Simulation summary

Crystal  Space group  Case  experiment  Theory  Calculated band gap E_g [eV]
K3AgCl4  Cmmm  cell parameters taken from K3NaCl4  -  mTASK  5.59
Au2CdSiSe3Te  Cm  -  -  TPSS  0.39
NaLiZnSeS  Cm  -  -  HSE06 hybrid DFT  2.47
GaB2N2P  I-4m2  (110) in-plane biaxial strain of -1%  -  SCAN  1.12
CaSnO3  R-3  -  band gap = 4.4 eV (powder, optical absorption)  HSEsol+SOC  4.92
ZrCuIn2  P4/mmm  -  -  WC  0.00
Si5GeP6  Cm  -  -  HSE06+D3(BJ)  0.54
germanium(IV) selenide  I-42d  (110) in-plane biaxial strain of -1.5%  unstrained GeSe2 (amorphous, glass): optical gap = 2.24 eV (approximate)  HSE06 hybrid DFT  2.56